First-principles data

Al3P2Sb in I-4m2, +1.6% biaxial strain in the (001) plane; GLLB-SC; theoretical lowest direct band-gap energy E_dir 2.124 eV
w-boron nitride, -3.6% biaxial strain in the (10-10) plane, other dimensions held; LDA; theoretical lowest direct band-gap energy E_dir 7.750 eV; vs lab value: BN (hexagonal layered, P63/mmc): smallest direct gap 6.36 eV (film, 300 K, photocurrent excitation spectroscopy)
GeSi3 in P3m1, -1% uniaxial strain along [0001]; HSE06@PBE; theoretical lowest direct band-gap energy E_dir 1.227 eV
brucite-type H2CdO2, -0.8% biaxial strain in the (0001) plane; GW (G₀W₀@PBE); theoretical lowest direct band-gap energy E_dir 3.861 eV
trigonal SrGaSnH in P3m1, +3% uniaxial strain along [0001]; HSE06@PBE; theoretical lowest direct band-gap energy E_dir 1.111 eV
trigonal ScInAlN3 in P3m1; HSEsol; theoretical lowest direct band-gap energy E_dir 3.500 eV
wurtzite BP in P63mc; GGA-PBEsol; theoretical lowest direct band-gap energy E_dir 2.690 eV; vs lab value: BP (F-43m): smallest direct gap 4.25 eV (film, photo- and electroreflectance)
antifluorite sodium telluride; GW (G₀W₀@PBE); theoretical lowest direct band-gap energy E_dir 3.501 eV
B2AsSb in R3m, +3% uniaxial strain along [0001], other dimensions held; LDA; theoretical lowest direct band-gap energy E_dir 1.751 eV
cristobalite-type boron phosphate, +1.5% biaxial strain in the (110) plane; r²SCAN; theoretical lowest direct band-gap energy E_dir 8.265 eV
rhombohedral boron subphosphide in R-3m, +2.4% biaxial strain in the (0001) plane, other dimensions held; r²SCAN; theoretical lowest direct band-gap energy E_dir 2.691 eV
delafossite CuRhO2 in R-3m, -0.8% biaxial strain in the (0001) plane; optB86b-vdW; theoretical lowest direct band-gap energy E_dir 1.000 eV
rhombohedral MgGeO2 in R-3m; r²SCAN; theoretical lowest direct band-gap energy E_dir 1.861 eV
cubic potassium iodide in Fm-3m, on the lattice of RbI; GW (G₀W₀@PBE); theoretical lowest direct band-gap energy E_dir 5.847 eV; vs lab value: unstrained KI (rocksalt, Fm-3m): band gap 6.3 eV (80 K, direct, Γ15(3/2)-Γ1 interband threshold, optical absorption)
rhombohedral AsAlNSb in R3m; r2SCAN+SOC (remark: doubtful: the gap is so narrow that the bands may be crossed or inverted); theoretical lowest direct band-gap energy E_dir 0.956 eV
cubic potassium telluride in Fm-3m; WC; theoretical lowest direct band-gap energy E_dir 2.375 eV
tetragonal B4PAsSb2 in I-42m; HSE06@PBE; theoretical lowest direct band-gap energy E_dir 1.335 eV
orthorhombic InGaAlP3 in Imm2; HSE06@PBE; theoretical lowest direct band-gap energy E_dir 2.314 eV
rhombohedral KO3Br in R3m, at 4.5 GPa; rSCAN; theoretical lowest direct band-gap energy E_dir 3.541 eV
tetragonal NaZnAs in P4/nmm, -0.75% biaxial strain in the (001) plane; WC; theoretical lowest direct band-gap energy E_dir 0.420 eV
rock-salt sodium bromide in Fm-3m; GGA-PBE; theoretical lowest direct band-gap energy E_dir 4.056 eV; vs lab value: band gap 7.5 eV (NaCl structure, approximate value)
hexagonal diamond silicon, +1% biaxial strain in the (0001) plane; HSE06@PBE; theoretical lowest direct band-gap energy E_dir 1.492 eV; vs lab value: unstrained Si (Fd-3m): smallest direct gap 3.48 eV
rhombohedral magnesium cyanamide in R-3m, +2.4% biaxial strain in the (0001) plane, other dimensions held; BLYP; theoretical lowest direct band-gap energy E_dir 4.448 eV
CaSe in Fm-3m, on the lattice of CaS; PBE0@PBE; theoretical lowest direct band-gap energy E_dir 4.546 eV; vs lab value: unstrained CaSe (NaCl type, Fm-3m): smallest direct gap 4.9 eV (single crystal, 2 K, direct gap at X point)